When Au2CaSi2 (I4/mmm) is measured, the volume is 18.70 Å³/atom (diffraction).
Q: What does vdW-DF-cx give for tetragonal Au<sub>2</sub>CaSi<sub>2</sub> (space group No. 139)?
A: The volume per atom is 18.7 Å³ per atom.

Task: estimate the PBEsol result for cubic WMoNa<sub>4</sub>O<sub>8</sub> (space group No. 216) (uniaxially strained by +1.2% along [110]).
Answer: volume per atom 13.6 Å³ per atom

Q: What does PBE give for InGaAl2Se6 (space group R3)?
A: The volume per atom is 22.8 Å³ per atom.

Task: estimate the SevenNet-0 (machine-learned potential) result for orthorhombic TiHfSi<sub>2</sub> (space group No. 31) (uniaxially strained by -1% along [100]).
Answer: volume per atom 16.1 Å³ per atom

Task: estimate the PBEsol result for Hf3Nb5N8 (space group Fmm2) (+1.5% biaxial strain in the (001) plane).
Answer: volume per atom 11.0 Å³ per atom

Task: estimate the vdW-DF-cx result for monoclinic Sn<sub>2</sub>TiZrS<sub>8</sub> (space group No. 10).
Answer: volume per atom 21.8 Å³ per atom

Task: estimate the r²SCAN result for Pb2ScNbO6 (space group Pmm2).
Answer: volume per atom 13.9 Å³ per atom

Task: estimate the PBE+D3(BJ) result for tetragonal SnMgO<sub>2</sub> (space group No. 99).
Answer: volume per atom 17.1 Å³ per atom

Experimentally, unstrained Mn2AlB2 (Cmmm) has a volume of 9.35 Å³/atom (diffraction).
Q: What does PET-OMat-S (machine-learned potential) give for manganese aluminum boride MAB phase (uniaxially strained by +0.5% along [100])?
A: The volume per atom is 9.1 Å³ per atom.

Task: estimate the r²SCAN result for CsSn2AsBr2 (space group P-6m2).
Answer: volume per atom 33.8 Å³ per atom

Q: What does PBE+U give for orthorhombic WGdBC (space group No. 62)?
A: The volume per atom is 14.5 Å³ per atom.

Q: What does rVV10 give for orthorhombic GaB<sub>3</sub>N<sub>2</sub>P<sub>2</sub> (space group No. 25) (P = 4 GPa)?
A: The volume per atom is 12.8 Å³ per atom.

In experiments on Ta2O5 (Pmmm), the volume is 12.73 Å³/atom (diffraction).
Task: estimate the PBE result for tetragonal tantalum(V) oxide (space group No. 139).
Answer: volume per atom 18.8 Å³ per atom

As measured, Pd (Fm-3m) has a volume of 14.71 Å³/atom (diffraction).
Q: What does GFN1-xTB (tight binding) give for hcp Pd (space group P63/mmc)?
A: The volume per atom is 15.9 Å³ per atom.

Task: estimate the GFN1-xTB (tight binding) result for orthorhombic Ru<sub>3</sub>TiO<sub>8</sub> (space group No. 71) (ε<sub>biax</sub> = +1.6% in the (001) plane).
Answer: volume per atom 10.5 Å³ per atom

Experiment gives Cd4SiS6 (Cc) a volume of 22.78 Å³/atom (diffraction).
Task: estimate the PBE result for monoclinic Cd<sub>4</sub>SiS<sub>6</sub> (space group No. 9).
Answer: volume per atom 24.3 Å³ per atom

Q: What does PBE give for Pb2ZrSnO6 (space group I4mm) (+1% biaxial strain in the (001) plane)?
A: The volume per atom is 14.7 Å³ per atom.

Task: estimate the PBE result for orthorhombic rhenium tetraboride (space group No. 71) (ε<sub>biax</sub> = +1.5% in the (010) plane).
Answer: volume per atom 8.6 Å³ per atom

Q: What does AM05 give for tetragonal PbSiGe<sub>2</sub> (space group No. 115) (uniaxially strained by +0.5% along [110])?
A: The volume per atom is 26.3 Å³ per atom.

Task: estimate the MACE-MPA-0+D3(BJ) (machine-learned potential) result for orthorhombic Ti<sub>2</sub>PbBaO<sub>6</sub> (space group No. 25) (remark: doubtful: it relaxed to a cell whose proportions differ from the given one's by over 8%).
Answer: volume per atom 12.9 Å³ per atom

Q: What does r2SCAN+rVV10 give for 1T-HfSe2 (space group P-3m1)?
A: The volume per atom is 25.2 Å³ per atom.

Q: What does rigid-ion Morse (force field) give for SnSi2O6 (space group C2)?
A: The volume per atom is 14.8 Å³ per atom.

Task: estimate the r²SCAN result for tetragonal Co<sub>2</sub>PdFe (space group No. 139) (ε<sub>biax</sub> = +1.2% in the (001) plane).
Answer: volume per atom 12.4 Å³ per atom

Q: What does SevenNet-l3i5+D3(BJ) (machine-learned potential) give for monoclinic MoW<sub>3</sub>S<sub>4</sub>Se<sub>4</sub> (space group No. 8)?
A: The volume per atom is 18.5 Å³ per atom.